First-principles data

| compound | space group | case | expt. | method | remark | result |
|---|---|---|---|---|---|---|
| WNbCsO₆ | Imma, orthorhombic | - | - | HSE06@PBE | - | calculated minimum direct energy gap 4.678 eV |
| tausonite (TiSrO₃) | - | - | volume = 11.91 Å³/atom (diffraction) | DFT (PBE) | - | volume 12.3 A^3/atom |
| Mo₄SSe₃Te₄ | P3m1, trigonal | (0001) in-plane biaxial strain of -0.8% | - | PBE+D3(BJ) | - | strain perpendicular to the (0001) plane 0.350 % |
| BiIn₂F | P4/nmm, tetragonal | - | - | r2SCAN meta-GGA | - | electronic DOS in a window of about ±0.2 eV centered on the Fermi energy 0.242 states/eV per atom |
| Ge2Sc2Te5 | P-3m1 | - | - | rev-vdW-DF2 | - | volume 28.5 A^3/atom |
| VSn₃RbO₉ | P6̄c2, hexagonal | - | - | PBE+U | - | max. atomic spin moment ms 0.000 Bohr magnetons |
| NbS₂Cl₂ | C2/m, monoclinic | - | band gap = 1.89 eV (single crystal, 298 K, indirect, optical absorption) | WC | - | calculated energy band gap 1.33 eV |
| AgAlSeS | I212121 | - | - | DFT-LDA | without LO-TO splitting | highest phonon wavenumber at q = 0 (without LO–TO splitting) 428 cm-1 |
| TaNb2N3 | P-6m2 | -3% biaxial strain in the (0001) plane | - | DFT (PBEsol) | - | electronic DOS in a window of about ±0.2 eV centered on the Fermi energy 0.085 states/eV per atom; energy relative to the unstrained structure 50.91 meV atom⁻¹; half-trace of the in-plane stress tensor (compression negative) -26.55 GPa |
| InGaN2 | P-4m2 | +1% biaxial strain in the (001) plane, other dimensions held | In0.5Ga0.5N (alloy, wurtzite, P63mc): band gap = 1.75 eV (film, 295 K, optical absorption) | HSE06@PBE | - | calculated minimum direct energy gap 1.252 eV |
| rock-salt NbC | - | (001) biaxial strain, ε∥ = -2.4%, ε⊥ = 0 | unstrained NbC (Fm-3m): zone-centre TO phonon = 17 THz (zone-centre optical mode, TO and LO not distinguished) | DFT-LDA | without LO-TO splitting | highest phonon wavenumber at q = 0 (without LO–TO splitting) 632 cm-1 |
| ZnHg₂N₂ | I4/mmm, tetragonal | - | - | PET-MAD-S 1.6 (machine-learned potential) | without LO-TO splitting | highest phonon wavenumber at q = 0 (without LO–TO splitting) 639 cm-1 |
| ScGa4Al3N8 | Pm | - | - | mBJ | - | directionally averaged hole effective mass (harmonic mean) 0.858 mₑ |
| Al₃ScO₆ | R3̄, rhombohedral | - | - | r2SCAN meta-GGA | - | bulk modulus B0 197 GPa |
| Li₃InS₂ | Cmme, orthorhombic | - | - | revPBE+D3(BJ) | - | E_form -0.78 eV per atom |
| chalcopyrite SnZnSb₂ | - | - | - | PET-MAD-S 1.6 (machine-learned potential) | - | volume 31.4 A^3/atom |
| HfSnPb₂O₆ | P4/mmm, tetragonal | - | - | MACE-MPA-0 (machine-learned potential) | without LO-TO splitting | highest phonon wavenumber at q = 0 (without LO–TO splitting) 753 cm-1 |
| Al₂NP | Pmn2₁, orthorhombic | - | - | DFT (PBEsol) | - | lowest q = 0 optical phonon frequency ν_opt (minus sign if imaginary) 83.33 cm-1 |
| AgMo₃ | Pm3̄m, cubic | - | - | EAM (force field) | - | volume 17.5 A^3/atom |
| kieserite-type H₂NiSeO₅ | - | - | - | MACE-MPA-0 (machine-learned potential) | - | volume 10.8 A^3/atom |
| WGe₂ | I4/mmm, tetragonal | (100) in-plane biaxial strain of -0.5% | - | CHGNet 0.3.0 (machine-learned potential) | - | volume 15.5 A^3/atom |
| LaOF | F-43m | - | - | DFT (PBE) | - | speed of sound (shear waves, polycrystal) 2.795 km s⁻¹; Debye characteristic temperature from elastic data 370.3 K |
| BaMnPBi | I4/mmm | -3% uniaxial strain along [001] | - | DFT (PBE) | not the ground state | lattice parameter along the a axis 4.422 angstrom; lattice constant c 22.40 angstrom; ρ 6.553 g/cm³; average nearest-neighbour interatomic distance 2.880 angstrom; minimum distance from P to its nearest neighbors 2.450 angstrom; maximum first-shell P–neighbour separation r_max 2.450 angstrom |
| Fe₄InNaO₈ | F4̄3m, cubic | - | - | DFT (PBEsol) | not the ground state; doubtful | net magnetization 1.22 μB/atom |
| Al4P3As | Cm | -3.6% uniaxial strain along [010] | - | r2SCAN meta-GGA | - | effective mass of electrons 0.32 mₑ |
| W2SSe3 | - | sheet | - | HSE06@PBE | - | calculated energy band gap 2.06 eV |
| TiNiGe | Pnma | +1.2% biaxial strain in the (010) plane | TiNiGe (Pnma): a = 6.244, b = 3.747, c = 7.147 Å (powder, experimental cell quoted from ICSD 53862, on the paper's own axes); unstrained TiNiGe (NiTiSi type, Pnma): density = 7.11 g/cm³ (293 K, X-ray density, X-ray diffraction) | DFT (PBEsol) | - | lattice parameter along the a axis 6.253 angstrom; cell length b 3.667 angstrom; lattice constant c 7.160 angstrom; ρ 7.251 g/cm³; average nearest-neighbour interatomic distance 2.429 angstrom; minimum distance from Ni to its nearest neighbors 2.346 angstrom |
| ZnV2Se4 | Fd-3m | - | - | DFT-LDA | doubtful: it includes the strain energy of another functional's geometry | E_form -0.56 eV per atom |
| Nb₂TaV₃C₆ | P6̄, hexagonal | - | - | DFT (PBE) | - | electronic DOS in a window of about ±0.4 eV centered on the Fermi energy 0.526 states/eV per atom |
| AlGaInAs₃ | P3m1, trigonal | - | - | DFT (PBE) | without LO-TO splitting | highest phonon wavenumber at q = 0 (without LO–TO splitting) 344 cm-1 |
| SnGe₃Si₂N₈ | Pm, monoclinic | (001) in-plane biaxial strain of +1.5% | - | PET-OMat-S (machine-learned potential) | - | volume 12.8 A^3/atom |
| Al₆MgAuHf₄ | C2/m, monoclinic | - | - | DFT (PBE) | doubtful: it includes the strain energy of another functional's geometry | E_form -0.40 eV per atom |